First-principles data

crystal	space group	system	functional	remark	V/N [Å^3/atom]	observed
GeNSc3	Pm-3m, No. 221	at a pressure of 3 GPa	r2SCAN+SOC	-	16	-
Al4CoNi3	Pmmm, No. 47	(100) in-plane biaxial strain of +1%	PBEsol	-	12	-
Al3Ni2Pt	P3m1, No. 156	(10-10) in-plane biaxial strain of +1%	PBEsol	-	13	-
BaFeO6Rh	P312, No. 149	at a pressure of 3 GPa	PBEsol	doubtful	13	-
As3GaIn6P4	R3m, No. 160	-	PET-OMAD-S (machine-learned potential)	-	26	-
Ba9Ge4O	I4/m, No. 87	under uniaxial strain of +1% in the [001] direction	r²SCAN	-	36	-
Cd3Mg2Se4Te	Imm2, No. 44	-	SevenNet-l3i5+D3(BJ) (machine-learned potential)	-	29	-
wurtzite CdSe	P63mc	-	Stillinger-Weber (force field)	-	28	volume = 28.05 Å³/atom (diffraction)
body-centered cubic titanium	-	-	HSE06	-	17	volume = 17.68 Å³/atom (298 K, diffraction)
δ-TaN	Fm-3m	at 7.5 GPa	r²SCAN	-	10	TaN (P6/mmm) at ambient pressure: volume = 11.28 Å³/atom (diffraction)
Co2PtW	P4/mmm, No. 123	-	SevenNet-0 (machine-learned potential)	-	13	-
Cr5Cu	P4/mmm, No. 123	-	SevenNet-l3i5 (machine-learned potential)	-	12	-
PdPtTe4	Pca21	-	PBEsol	-	24	-
SrLa2TiO6	R-3	-	LAK	-	15	-
Ti5Mo3	P4/mmm	-	PET-OMat-S (machine-learned potential)	-	16	-
Cr2N4VW	P3m1, No. 156	-	r²SCAN	-	11	-